DFT results

GdPd3 in Pm-3m
functional: r2SCAN+D3
Gd spin moment: 7.01 μB

Gd2CuO4 in I4/mmm, #139
functional: revPBE+D3
Gd spin moment: 6.78 μB
Cu spin moment: 0.00 μB

NaCl-type GdN
functional: BEEF-vdW
Gd spin moment: 6.89 μB
experiment: GdN (Fm-3m): ordered moment = 7 μB (film, 79.4 nm, for Gd, SQUID saturation magnetisation)

Ca4GdO(BO3)3 in Cm, #8
functional: B3LYP
Gd spin moment: 6.84 μB

orthorhombic GdScO3
functional: HSE06
Gd spin moment: 6.86 μB

GdB6 in Pm-3m, #221
functional: optB86b-vdW
Gd spin moment: 6.77 μB
experiment: ordered moment = 6.9 μB (for Gd, neutron diffraction)

GdRh2Si2 in I4/mmm, #139
functional: PBE+D3
Gd spin moment: 7.01 μB

Gd5Si3 in P63/mcm, #193
functional: revPBE
Gd spin moment: 7.19 μB

GdAg2 in I4/mmm, #139
functional: LAK
Gd spin moment: 7.18 μB

GdPt in Pnma, #62
functional: AM05
Gd spin moment: 6.95 μB

CsGdCdSe3 in Cmcm, #63
functional: r2SCANh
Gd spin moment: 7.02 μB

K3GdF6 in P21/c, #14
functional: RPBE
Gd spin moment: 6.80 μB

GdIn3 in Pm-3m, #221
functional: PBE+D3
Gd spin moment: 7.01 μB

GdRh2 in Fd-3m, #227
functional: RPBE
Gd spin moment: 7.00 μB

CsCl-type GdRh
functional: LDA
Gd spin moment: 6.92 μB
Rh spin moment: 0.00 μB

GdNi in Cmcm, #63
functional: LAK
Gd spin moment: 7.24 μB
Ni spin moment: 0.35 μB
experiment: ordered moment = 0.12 μB (for Ni, roughly, spin and orbital parts together, opposite to the Gd moments, at 25 K, by x-ray magnetic circular dichroism, on a polycrystal)